Computed values

MoO₃ [P6₃, #173], -2.4% biaxial strain in the (10-10) plane by r2SCAN+SOC -> cell volume per atom 12 Å³/atom [observed: unstrained MoO3 (Pnma): volume 12.69 Å³/atom (diffraction)]
Cs₃Cd₂Cl₇ [I4/mmm, #139] by DFT (PBEsol) -> electron band mass 0.43 m₀